Calculated properties

PBEsol predicts that FePd₈ (I4/mmm) (spins ferromagnetic) has a ΔHf of -0.07 eV per atom.
PET-OMAD-S (machine-learned potential) gives AgCuAl₂Se₄ (I4̄2m) a mean atomic volume of 22.6 A^3/atom.
mBEEF predicts that Fe₂WCSn (P4/mmm) (+2% biaxial strain in the (001) plane, other dimensions held) has an electronic density of states near the Fermi level (within about 0.2 eV) of 0.570 states/eV per atom, a spin polarization near the Fermi level of -68.03 % and a maximum spin magnetic moment on a single atom of 2.251 μB.
PET-MAD-S 1.6 (machine-learned potential) gives Rb2LiNF6 (Fm-3m) a ΔHf of -1.72 eV per atom.
LDA predicts that Li2CN2 (I4/mmm) (-0.5% biaxial strain in the (001) plane) has a mean atomic volume of 10.9 A^3/atom. When unstrained Li2CN2 (I4/mmm) is measured, the volume is 11.78 Å³/atom (diffraction).
PBEsol predicts that Nb₆Mo₅Ni (Immm) (remark: without LO-TO splitting) has a highest optical phonon frequency at Γ of 253 cm-1.
PBEsol predicts that Li3SbO4 (P-43n) has a ΔHf of -1.72 eV per atom.
RPA@r2SCAN predicts that Sr₂HgSn (P4/mmm) (P4/mmm order with 33% unlike pairs) has an E − E(Fm3̄m ordering) of 102.0 meV/atom.
PET-OMat-S+D3(BJ) (machine-learned potential) gives LiY2RuO6 (C2/m) (at 5 GPa) a mean atomic volume of 10.8 A^3/atom.
r2SCAN gives MnCoTiSi₂ (I4̄m2) (remark: doubtful) a Voigt–Reuss–Hill shear modulus of 71.08 GPa, a Hill-averaged Young's modulus of 182.6 GPa, a C11 of 195.4 GPa, a C12 of 109.2 GPa, a C13 of 97.75 GPa and a C33 of 285.2 GPa.
SevenNet-0+D3(BJ) (machine-learned potential) gives Cd₄Sn₄PNAs₆ (P1) a lowest Γ-point phonon frequency excluding acoustic modes (imaginary reported as negative) of 29.42 cm-1.
HLE17 predicts that LaCo (P6₃/mmc) (remark: doubtful: the run may have ended in a false, metastable or unconverged electronic or spin state) has a magnetization M of 0.07 μB per atom.